Simulation summary

NbReS$_2$Se$_2$ in R3m, No. 160, +2% biaxial strain in the (0001) plane / PBE+D3(BJ) / strain component in the direction normal to (0001): -0.381 %
As$_3$Cd$_2$Rb$_5$ in I4/mmm, No. 139 / DFT (PBEsol) / cell volume per atom: 32.2 Å3/atom
Ge$_2$MnO$_7$Sr in Cmcm, No. 63 / PBE+U / cell volume per atom: 14.3 Å3/atom
CuNi$_2$Zn$_3$ in P4/mmm, No. 123, +2% biaxial strain in the (110) plane / PET-OMat-S (machine-learned potential) / strain energy per atom: 5.246 meV/atom / mean in-plane stress σ$_∥$ (positive = tensile): 3.157 GPa
CrFe$_2$Hf in P4/mmm, No. 123, -2.4% uniaxial strain along [001] / DFT (PBEsol) (remark: without LO-TO splitting) / maximum zone-center phonon frequency (no LO-TO splitting): 286 cm⁻¹
AgCu$_2$Pt in P2/m, No. 10 / SevenNet-0 (machine-learned potential) / Hill-averaged shear modulus G$_H$: 42.88 GPa / VRH Young's modulus: 117.3 GPa / Poisson's ratio (Hill): 0.368 / longitudinal sound velocity v$_l$ (polycrystalline): 4.087 km s⁻¹ / transverse acoustic velocity v$_T$ in polycrystalline form: 1.867 km s⁻¹ / Debye temperature derived from elastic moduli: 256.8 K
AlSbTe$_3$, nanosheet / AM05 (remark: doubtful) / EA: 4.09 eV
Mg$_3$SSe$_2$ in P3m1, No. 156 / GW (G0W0 from LDA) / theoretical electronic band gap: 3.71 eV
calcium disilicide in P4$_3$32, No. 212 / rVV10 / cell volume per atom: 21.8 Å3/atom; vs observed: CaSi2 (P-3m1): volume 22.25 Å³/atom (diffraction)
rubidium bromide in Pm$\bar{3}$m, No. 221, +2% biaxial strain in the (001) plane / optB88-vdW / cell volume per atom: 36.1 Å3/atom; vs observed: unstrained RbBr (Fm-3m): volume 40.65 Å³/atom (diffraction)
KO$_6$ScTi$_2$ in Amm2, No. 38 / SevenNet-0 (machine-learned potential) (remark: without LO-TO splitting) / maximum zone-center phonon frequency (no LO-TO splitting): 744 cm⁻¹
A15 Mo$_3$Pt, +1% biaxial strain in the (111) plane / EAM (force field) / strain energy per atom: 3.661 meV/atom / mean in-plane stress σ$_∥$ (positive = tensile): 3.680 GPa
AsGa$_3$P$_2$ in Imm2, No. 44, -2.4% uniaxial strain along [001] / HSE06@PBE / theoretical electronic band gap: 1.85 eV
α-cobalt in P6$_3$/mmc, No. 194, at 5 GPa / DFT (PBEsol) (remark: without LO-TO splitting) / maximum zone-center phonon frequency (no LO-TO splitting): 284 cm⁻¹
Al$_2$In$_3$N$_6$Sc in C2, No. 5 / HSE06 hybrid DFT / theoretical electronic band gap: 2.76 eV
CN$_4$Ta$_2$Zr$_3$ in I4/mmm, No. 139 / DFT (PBE) / theoretical electronic band gap: 0.00 eV
Ni2Pt in Immm, on the lattice of Ru2Pt / DFT (PBEsol) / theoretical electronic band gap: 0.00 eV
alpha-bismuth ferrite, at 7.5 GPa / HSE06 hybrid DFT / theoretical electronic band gap: 3.23 eV
rutile (titanium dioxide) / SevenNet-l3i5+D3(BJ) (machine-learned potential) / cell volume per atom: 10.5 Å3/atom; vs observed: volume 10.39 Å³/atom (diffraction)
NbSe$_4$W, nanosheet / GFN1-xTB (tight binding) / electronic density of states near the Fermi level (within about 0.2 eV): 0.680 states/eV per atom
6H-SiC in P63mc, +2% biaxial strain in the (0001) plane, other dimensions held / DFT (PBEsol) / harmonic mean of the directional hole effective masses: 0.503 m_0 / mean in-plane stress σ$_∥$ (positive = tensile): 11.12 GPa; vs observed: unstrained SiC (6H, P63mc): hole mass 1 m_e
C$_2$SbTa in P3m1, No. 156 / DFT-LDA (remark: doubtful: it includes the strain energy of another functional's geometry) / formation energy from the elements: 0.68 eV per atom
BiFTe in P6$_3$mc, No. 186 / HSEsol / theoretical electronic band gap: 1.55 eV
CaCeO$_7$Zr$_2$ in Imma, No. 74, +3% biaxial strain in the (100) plane / DFT (PBE) / theoretical minimum vertical band gap: 0.965 eV
Sr2BiTaO6 in P4/mmm / DFT (PBEsol) / electronic density of states near the Fermi level (within about 0.2 eV): 0.088 states/eV per atom
B$_4$In$_3$N$_7$ in Cm, No. 8, at 2 GPa / r2SCAN+rVV10 / CBM effective mass: 0.48 m_0
MgZnCl4 in P-4m2, +2% uniaxial strain along [110], other dimensions held / r2SCAN+D3(BJ) (remark: doubtful) / harmonic mean of the directional hole effective masses: 1.951 m_0
HfWN2 in P-6m2, at 7.5 GPa / DFT (PBE) / cell volume per atom: 10.7 Å3/atom
CoIrNiSi$_6$ in I4mm, No. 107, at 6 GPa / DFT (PBEsol) / lattice constant a: 3.776 Å / unit-cell parameter c: 16.55 Å / crystallographic density D$_x$: 6.729 g cm⁻³ / average nearest-neighbor distance ⟨d$_{NN}$⟩: 2.306 Å / average Ir-site bond length (8 nearest neighbors): 2.424 Å
Li$_2$NbO$_6$Ta in R3, No. 146, -1.2% biaxial strain in the (0001) plane / PET-OMAD-S (machine-learned potential) / cell volume per atom: 10.3 Å3/atom
InPPt$_2$Y in P4/nmm, No. 129 / LAK / electronic density of states near the Fermi level (within about 0.2 eV): 0.593 states/eV per atom
Al$_4$SSe$_2$Te in P3m1, No. 156 / PBE+D3(BJ) / theoretical minimum vertical band gap: 1.327 eV